Calculated properties

compound & space group & theory & ΔH$_{f}$ [eV/atom] & experiment \\
\hline
Sr2CaTi3Pd6Sb6 & Fdd2 & DFT (r2SCAN) & -0.8 & - \\
monoclinic Sc$_{2}$Sn$_{3}$Te$_{6}$ & C2/m, monoclinic & r2SCAN+rVV10 & -0.7 & - \\
orthorhombic MgB$_{4}$ & Pnma, orthorhombic & hybrid DFT (HSE06) & -0.2 & formation enthalpy = -71.93 kJ/mol (calorimetry) \\
orthorhombic CaTiO$_{3}$ & Pbcm, orthorhombic & r2SCANh & -3.5 & CaTiO3 (α): formation enthalpy = -1658.5 kJ/mol (298 K) \\
cubic Nb$_{3}$SiO$_{6}$F$_{6}$ & Im-3m, cubic & DFT (r2SCAN) & -3.0 & - \\
cubic SrO$_{2}$ & Pa-3, cubic & r2SCAN+rVV10 & -2.0 & SrO2 (I4/mmm): formation enthalpy = -633.4 kJ/mol (298 K) \\
Y3Ta3OsIr4PtSb6 & Pmm2 & DFT (r2SCAN) & -0.9 & - \\
rhombohedral Hf$_{3}$TaC$_{4}$ & R-3m, rhombohedral & DFT (r2SCAN) & -1.0 & - \\
Ti4GeB4N & P63/mmc & DFT (r2SCAN) & -1.1 & - \\
orthorhombic Sr$_{18}$NiTi$_{8}$O$_{36}$ & Fmmm, orthorhombic & DFT (r2SCAN) & -3.2 & - \\
rhombohedral TiTaW$_{2}$C$_{4}$ & R-3m, rhombohedral & DFT (r2SCAN) & -0.3 & - \\
monoclinic NbTeS$_{4}$ & P2$_{1}$/c, monoclinic & vdW-DF3-opt2 & -0.5 & - \\
hexagonal ordered Sn$_{0.5}$Ge$_{0.5}$Te & P6$_{3}$mc, hexagonal & r2SCAN+rVV10 & -0.1 & - \\
GeSiTe3 & P-31m & r2SCAN+rVV10 & -0.1 & - \\
orthorhombic Rb$_{2}$BaSnTe$_{4}$ & P2$_{1}$2$_{1}$2, orthorhombic & r2SCAN+rVV10 & -1.2 & - \\
monoclinic Bi$_{2}$FeAlO$_{6}$ & P2$_{1}$, monoclinic & DFT (r2SCAN) & -1.9 & - \\